Simulation summary

Calculations on zinc-blende AlAs (F-43m) with PET-MAD-S 1.6 (machine-learned potential) yield an average lattice thermal conductivity at room temperature of 90.17 W/m-K and an isotopically pure lattice thermal conductivity κ_pure at room temperature, averaged over x, y and z of 90.17 W/m-K. In experiments on it, the thermal conductivity is 91 W/(m K) (300 K, handbook value).

With PBEsol, we obtain for HfVGe2 (hafnium vanadium germanide) (P4/mmm, #123) (remark: not the ground state) an electronic DOS in a window of about ±0.2 eV centered on the Fermi energy of 0.826 states/eV per atom, an avg. Fermi velocity vF of 2.517 10⁵ m/s, a spin polarization P close to the Fermi level of 35.73 %, a Voigt–Reuss–Hill shear modulus of 28.74 GPa, a polycrystalline Young's modulus (Hill) of 79.73 GPa and a second-order elastic constant C11 of 161.7 GPa.

Calculations on In2AlN3 (indium aluminum nitride) (P-3m1, #164) with r2SCAN yield a calculated lowest direct bandgap of 1.686 eV.

Calculations on ordered Sn0.25Si0.75 (P-4m2, #115) (biaxial ε∥ = +1.5%, (001) plane) with SCAN yield a calculated band gap of 0.57 eV.

With r2SCAN, we obtain for AlB2-type NbB2 (P6/mmm) (-1% uniaxial strain along [0001]) a V/N of 9.2 A^3/atom.

Calculations on rutile SnO2 (P42/mnm) (at 6 GPa) with PBEsol yield an electron band mass of 0.19 m_0. As measured, SnO2 (P42/mnm) at ambient pressure has an electron mass of 0.3 m_e (density-of-states).

With r2SCAN, we obtain for Pt2Si (platinum silicide) (I4/mmm, #139) (at p = 5 GPa) a volume change of -2.075 %.

Calculations on Ga2PN (P3m1, #156) with PET-OMAD-S (machine-learned potential) yield a Voigt–Reuss–Hill shear modulus of 55.77 GPa, a polycrystalline Young's modulus (Hill) of 142.8 GPa, a second-order elastic constant C11 of 176.3 GPa, a second-order elastic constant C12 of 68.07 GPa, a second-order elastic constant C13 of 62.60 GPa and a second-order elastic constant C33 of 245.0 GPa.